First-principles data

When Ba5Cr5O14 (P-3m1) is measured, the ordered moment is 0.9 μB (5-layer polytype, for Cr, 5 K, neutron powder diffraction). At the HSE12 level, trigonal Ba5Cr5O14 in P-3m1, trigonal (remark: not the ground state) shows a theoretical highest occupied to lowest unoccupied eigenvalue gap of 2.179 eV and a largest on-site spin moment of 2.813 Bohr magnetons.